Simulation summary

compound, symmetry, functional, incompressibility [GPa], experimental value
Rh8Ir, "I4/mmm, no. 139", r2SCAN meta-GGA, 294, -
NaEuS2, "R-3m, no. 166", r2SCAN meta-GGA, 42, -
ScPt6Ga, "P4/mmm, no. 123", r2SCAN meta-GGA, 229, -
MgCoB4, "Pbam, no. 55", r2SCAN meta-GGA, 211, -
BaLaAuSe3, P21/m, r²SCAN+rVV10, 46, -
La2Pd12Si7, P-3, r2SCAN meta-GGA, 155, -
Tl2MoBr6, "I4/m, no. 87", r²SCAN+U+rVV10, 22, -
Sb4Te2S, "R-3m, no. 166", r²SCAN+rVV10, 31, -
LaMgAg4In2, "R-3m, no. 166", r2SCAN meta-GGA, 70, -
AgCrGeS3, "Cmcm, no. 63", r2SCAN meta-GGA, 57, -
NiAs-type magnesium selenide, -, r2SCAN meta-GGA, 66, "MgSe (Fm-3m): bulk modulus 62.8 GPa (powder, energy-dispersive X-ray diffraction under pressure)"
trinickel boride, "Pnma, no. 62", r2SCAN meta-GGA, 251, -
TbCuIn, "P-62m, no. 189", r2SCAN meta-GGA, 84, -
Mg5TiIn2, "Amm2, no. 38", r2SCAN meta-GGA, 52, -
Sc10Ge3Sb3, "P-62m, no. 189", r2SCAN meta-GGA, 85, -
Y7ScO12, C2/c, r2SCAN meta-GGA, 151, -
CaPt2Al2, "P4/nmm, no. 129", r2SCAN meta-GGA, 118, -
MnSb4Se7, C2/m, r²SCAN+rVV10, 33, -
Mg3Rh2PdIn3, P-62m, r2SCAN meta-GGA, 102, -
Ca2MgPtAl3Ge2, "Amm2, no. 38", r2SCAN meta-GGA, 80, -
ScCoAl4, "Pmma, no. 51", r2SCAN meta-GGA, 110, -
Pt3Au2Ga2, "R-3m, no. 166", r2SCAN meta-GGA, 163, -
Ca3Ag2Al, "P4/mmm, no. 123", r2SCAN meta-GGA, 40, -
Heusler LuPd2In, -, r2SCAN meta-GGA, 124, -
Co2MnS4, Imma, r2SCAN meta-GGA, 85, -
PdPtF6, "R-3, no. 148", r2SCAN meta-GGA, 43, -
NbVC2, "R-3m, no. 166", r2SCAN meta-GGA, 283, -
Ca2RuIrSn4, "Amm2, no. 38", r2SCAN meta-GGA, 81, -
SrRuAsF, "P4/nmm, no. 129", r2SCAN meta-GGA, 84, -
Y4As2PS, "P2/m, no. 10", r2SCAN meta-GGA, 88, -
Mg3Nb6O11, "P-3m1, no. 164", r2SCAN meta-GGA, 197, -
Ag2SnSeS2, "Cmc21, no. 36", r²SCAN+rVV10, 53, -